optPBE-vdW predicts that LaVNiP2 in I-4m2 has a magnetic moment of 0.33 μB per atom. PBEsol gives AlCuDy in P-62m a magnetic moment of 1.61 μB per atom. As measured, AlCuDy (P-62m) has a saturation moment per atom of 2.89 μB (Fe2P type, printed per rare-earth atom). GAM predicts that Rb2P2MnS6 in P21/c has a magnetic moment of 0.45 μB per atom. N12 gives CoMnGe in Cmcm a magnetic moment of 1.06 μB per atom. In experiments on CoMnGe (Pnma), the net moment is 1.38 μB/atom. MVS gives the (110) face of Heusler AlRh2Mn (6.3 Å film) a magnetic moment of 1.16 μB per atom. HSEsol predicts that the (001) face of perovskite RuYO3 (10.2 Å film) (remark: doubtful: a missing or small moment may come from starting with too little spin, or none) has a magnetic moment of 0.20 μB per atom. OFR2 predicts that Ga3InCo8Fe4 in Pm-3m has a magnetic moment of 1.26 μB per atom. r2SCAN predicts that the (001) face of Zn2Fe in Cmcm (4.2 Å film) has a magnetic moment of 0.98 μB per atom. r2SCAN+SOC gives the (010) face of FeN2 in Pnnm (4.6 Å film) a magnetic moment of 0.54 μB per atom. HSE12 gives Cu10RuCo in Cm a magnetic moment of 0.28 μB per atom. r2SCAN predicts that a (100) film of Mg2Ru2Sn (about 10 Å thick (on the ordered crystal's own axes), with Zn for the outermost Mg) (remark: doubtful: the cells may be in different spin or electronic states, so their differences needn't come from the stated change) has a magnetic moment of 0.26 μB per atom. HSE12s predicts that a thin (101)-oriented layer of AgEuSeF (about 11 Å thick, with S for the outermost Se) has a magnetic moment of 1.75 μB per atom. r2SCAN+D3(BJ)-ATM predicts that the (001) face of AlV8Ge2 in C2/m (11.2 Å film) (remark: doubtful: the cells may be in different spin or electronic states, so their differences needn't come from the stated change) has a magnetic moment of 0.00 μB per atom. HSE06 predicts that the (100) face of Ni3TlO6 in C2/m (9.4 Å film) has a magnetic moment of 0.20 μB per atom. vdW-DF2 gives PtCoIr2 in R3m a magnetic moment of 0.42 μB per atom. PBEsol gives RuCo6Zn in P4/mmm (remark: doubtful) a magnetic moment of 0.76 μB per atom. PBEsol predicts that the (001) face of ZnNi5Pt6 in Immm (11.4 Å film) has a magnetic moment of 0.39 μB per atom. HSE06 gives a thin (111)-oriented layer of MnCs2Br6 (about 12 Å thick (on the ordered crystal's own axes)) a magnetic moment of 0.33 μB per atom. r2SCAN+rVV10 predicts that the (100) face of FeNb2 in I4/mmm (6.2 Å film) has a magnetic moment of 0.67 μB per atom. HSE06 predicts that the (010) surface of MnFe2Co3 in Cmmm (6.0 Å film) has a magnetic moment of 2.56 μB per atom. PBEsol predicts that the (001) surface of HfCrP in Pnma (14.9 Å film) has a magnetic moment of 0.15 μB per atom. PBEsol gives CrLiRb2Br6 in P-3m1 a magnetic moment of 0.30 μB per atom. LDA predicts that Ni4Cu2Pt in P-1 has a magnetic moment of 0.28 μB per atom. BEEF-vdW predicts that a thin (100)-oriented layer of Ni2PtCo3 (about 11 Å thick (on the ordered crystal's own axes)) has a magnetic moment of 1.16 μB per atom.